First-principles data

Formula & Symmetry & Functional & V/N [Å3/atom] & expt. \\
\hline
α-V2O5 & Pmmn & r²SCAN & 12.6 & volume = 12.80 Å³/atom (292 K, diffraction) \\